- Zr3Sn (space group P63/mmc): r²SCAN average volume per atom 22.3 Å3/atom; vs lab value: Zr3Sn (Pm-3n): volume = 22.31 Å³/atom (diffraction)